Calculated properties

A freestanding sheet of SnPtS₄ (space group C2/m) (1 layer) was studied in HSE06, where its calculated lowest direct bandgap equals 2.654 eV.

Within HSE06@PBE, antifluorite K₂S (111) (4.2 Å film) is found to have a calculated lowest direct bandgap of 3.010 eV.

Cs₂ZrF₆ (space group P-3m1) was studied in HSE06@PBE, where its calculated lowest direct bandgap equals 9.772 eV.

cinnabar-type HgSe (10-10) (9.8 Å film) was studied in PBE, where its calculated lowest direct bandgap equals 1.126 eV. When bulk HgSe (F-43m) is measured, the band gap is 0.0 eV (zero-gap material).

Within HSE06@PBE, HfZrO4 (space group I-4m2) is found to have a calculated lowest direct bandgap of 6.239 eV.

The (10-10) surface of wurtzite InN (space group P63mc) (9.2 Å film) was studied in HSE06, where its calculated lowest direct bandgap equals 1.027 eV. Experimentally, bulk InN (P63mc) has a band gap of 0.7 eV (approximate).

Within PBEsol, ordered Ga₀.₂Al₀.₈P (100) (space group I-4) (8.7 Å film) is found to have a calculated lowest direct bandgap of 0.977 eV.

Within AM05, hexagonal CsMgCl₃ (11-20) (11.2 Å film) is found to have a calculated lowest direct bandgap of 5.030 eV. In experiments on bulk CsMgCl3 (P63/mmc), the band gap is 8.5 eV.

Within vdW-DF-cx, a freestanding sheet of alpha-GeSe (space group Pnma) (4 layers) is found to have a calculated lowest direct bandgap of 0.858 eV. In the lab, GeSe (Pnma) shows a smallest direct gap of 1.52 eV (nanostructure, 4 layers, diffuse reflectance).

LiCaAlF₆ (11-20) (space group P312) (7.5 Å film) was studied in PBE+D3, where its calculated lowest direct bandgap equals 6.257 eV. Experiment gives bulk LiCaAlF6 (P-31c) an optical gap of 10.7 eV (optical absorption edge).

Within HSE06@PBE, tetragonal BiOCl is found to have a calculated lowest direct bandgap of 4.108 eV. In the lab, it shows a smallest direct gap of 3.5 eV (298 K, optical absorption).

Within PBE, layered hexagonal AlN (10-10) (8.6 Å film) is found to have a calculated lowest direct bandgap of 1.913 eV. In the lab, AlN (F-43m) shows a smallest direct gap of 5.93 eV (film, spectroscopic ellipsometry).

Within PBE, ordered CdS₀.₅Se₀.₅ (11-20) (space group R3m) (6.3 Å film) is found to have a calculated lowest direct bandgap of 1.698 eV.

The (11-20) surface of InAlPAs (space group R3m) (4.0 Å film) was studied in HSE06, where its calculated lowest direct bandgap equals 2.787 eV.

Na₂MgPb (10-10) (space group P6₃/mmc) (4.5 Å film) was studied in HSE06+D3(BJ), where its calculated lowest direct bandgap equals 0.477 eV.

The (001) surface of SnS2 (space group Fd-3m) (7.8 Å film) was studied in r2SCAN, where its calculated lowest direct bandgap equals 1.358 eV. Experimentally, bulk SnS2 (CdI2 type (C6), P-3m1) has a smallest direct gap of 2.88 eV (direct transition, optical absorption).

ordered Ag₂Se₀.₅Te₀.₅ (space group Pc) was studied in HSE06@PBE, where its calculated lowest direct bandgap equals 0.512 eV.

Within PBE, ordered GeS₀.₅Se₀.₅ (space group Pmc2₁) is found to have a calculated lowest direct bandgap of 1.107 eV. Experiment gives GeS0.5Se0.5 (alloy, Pnma) a smallest direct gap of 1.38 eV (polarised absorption and photoreflectance).

Within HSEsol, the (100) surface of Ga5As2Sb3 (space group Imm2) (4.2 Å film) is found to have a calculated lowest direct bandgap of 1.899 eV.

Ta₂O₅ (110) (space group Cmmm) (7.3 Å film) was studied in PBEsol, where its calculated lowest direct bandgap equals 3.444 eV. In experiments on bulk Ta2O5 (Amm2), the band gap is 4.0 eV (powder, diffuse reflectance).

Within PW91, the (110) surface of NbN (space group I41md) (7.2 Å film) (remark: doubtful: the gap is so narrow that the bands may be crossed or inverted) is found to have a calculated lowest direct bandgap of 0.170 eV.

Within r2SCAN, InAs (001) (space group Pa-3) (11.1 Å film) is found to have a calculated lowest direct bandgap of 0.617 eV. As measured, bulk InAs (sphalerite, F-43m) has a band gap of 0.36 eV (at Γ).

ordered Ge₀.₅Si₀.₅O₂ (space group P2₁) was studied in PBE+D3(BJ), where its calculated lowest direct bandgap equals 4.503 eV.

tetragonal HfO₂ (100) (3.6 Å film) was studied in PBEsol, where its calculated lowest direct bandgap equals 3.975 eV. When bulk HfO2 (phase not stated) is measured, the smallest direct gap is 5.9 eV.